Ti3MoGe2 (P2/m, #10); LAK; density of electronic states g(E) within roughly 0.4 eV on either side of the Fermi level: 0.658 states/eV per atom
Sr5Ca3N4Se (Cm, #8); DFT (r2SCAN); formation energy per atom: -0.96 eV/atom
BaY2ZnSe5 (I4/mcm, #140); DFT-PBEsol; calculated band gap: 0.44 eV
Sn4S3Se (P4/mmm, #123); DFT (r2SCAN); volume per atom: 25.1 Å^3/atom
MgCd3SeTe3 (P3m1), -1.5% uniaxial strain along [11-20]; rMS-RPBEl; strain energy: 0.951 meV per atom; uniaxial normal stress (compression negative): -0.549 GPa
CsScTe2 (P63/mmc); hybrid DFT (HSE06); calculated lowest direct band-gap energy E_dir: 2.245 eV; directionally averaged hole effective mass (harmonic mean): 0.368 m0
Au2InGaTe4 (I-42m); HISS; calculated lowest direct band-gap energy E_dir: 0.260 eV
RuPtP (F-43m); DFT (LDA); bulk modulus: 275 GPa
cubic Mn3Ga (Fm-3m); DFT-PBEsol; density of electronic states g(E) within roughly 0.2 eV on either side of the Fermi level: 1.108 states/eV per atom; ⟨v_F⟩: 1.511 10⁵ m/s; maximum local spin moment: 2.549 μB; vs experiment: Mn3Ga (I4/mmm): ordered moment 2 μB (powder, for Mn, neutron diffraction)
SrLaO4 (Cm, #8), biaxially strained by +2.25% in the (100) plane; DFT (r2SCAN); cell length a: 6.841 Å; lattice constant b: 4.186 Å; unit-cell parameter c: 6.964 Å; mass density: 4.880 g/cc; average distance from each atom to its closest neighbor: 2.020 Å; maximum first-shell bond length around oxygen: 2.626 Å
ScKTe2 (P-3m1, #164); vdW-DF2; effective mass of electrons: 0.94 m0
MgAuCu2 (I4/mmm, #139); MACE-MPA-0 (machine-learned potential); formation energy per atom: -0.23 eV/atom
ScInN2 (C2/m, #12); DD-r²SCANH; calculated lowest direct band-gap energy E_dir: 2.538 eV
Hf2MoN3 (Immm, #71); DFT (r2SCAN); volume per atom: 11.2 Å^3/atom
Hg2SeTe (R3m, #160); hybrid DFT (HSE06); volume per atom: 32.4 Å^3/atom
wurtzite ZnO (P6_3mc, #186), biaxially strained by +2.4% in the (10-10) plane; DFT (r2SCAN); strain energy: 8.205 meV per atom; mean in-plane stress σ_∥ (positive = tensile): 4.675 GPa
Pb4CdTeSe4 (I4/m, #87); hybrid DFT (HSE06); formation energy per atom: -0.56 eV/atom
TaAl (I41/amd); optB88-vdW; density of electronic states g(E) within roughly 0.2 eV on either side of the Fermi level: 0.588 states/eV per atom; ⟨v_F⟩: 4.816 10⁵ m/s
AgLi2AsS4 (I-42m, #121); PET-OMAD-S (machine-learned potential); lowest zone-center optical phonon frequency (negative if imaginary): 58.02 1/cm; orientation-averaged phonon thermal conductivity at room temperature: 1.942 W m-1 K-1; 300 K lattice thermal conductivity (LTC) transverse to the c axis: 2.118 W m-1 K-1; κ_L along the c axis at room temperature: 1.589 W m-1 K-1; isotropic average of the lattice thermal conductivity tensor at room temperature in the absence of isotopic disorder: 1.950 W m-1 K-1
NbVO5 (Pmn21), +2.4% biaxial strain in the (001) plane, other dimensions held; hybrid DFT (HSE06); calculated band gap: 3.35 eV
Tl3VSe4 (I-43m, #217), (111) plane strained biaxially by +4.5%, remaining dimensions unchanged; DFT (r2SCAN); average distance from each atom to its closest neighbor: 2.661 Å; smallest first-neighbour distance of vanadium: 2.282 Å; maximum first-shell bond length around vanadium: 2.292 Å
Cd5Se3Te2 (R3m), -0.75% uniaxial strain along [0001]; DFT-PBEsol; strain energy: 0.295 meV per atom; uniaxial normal stress (compression negative): -0.411 GPa
AgCuF6 (R-3), +2.4% biaxial strain in the (11-20) plane, other dimensions held; TASK; total magnetic moment per atom: 0.00 μ_B/atom
GaAl3N4 (C2/m, #12), biaxially strained by -0.5% in the (001) plane; M08-SO; calculated band gap: 7.91 eV; vs experiment: GaAl3N4 (alloy, P63mc): band gap 5.2 eV (film, doped, 295 K, photoluminescence)